DFT results

When the Zn_Sn defect in cubic Nb3Sn (12.5% Zn doping) is calculated with r2SCAN, the DOS near E_F (about ±0.4 eV) is 1.119 states/eV per atom.
Measurements on CuCr2Se4 (Fd-3m) find an ordered moment of 2.81 μB (for Cr, neutron diffraction). When tetragonal CuCr2Se4 (space group I41/amd) is calculated with MS2, the DOS near E_F (about ±0.4 eV) is 0.309 states/eV per atom, the spin polarization near E_F is 46.74 % and the maximum spin magnetic moment on a single atom is 2.870 Bohr magnetons.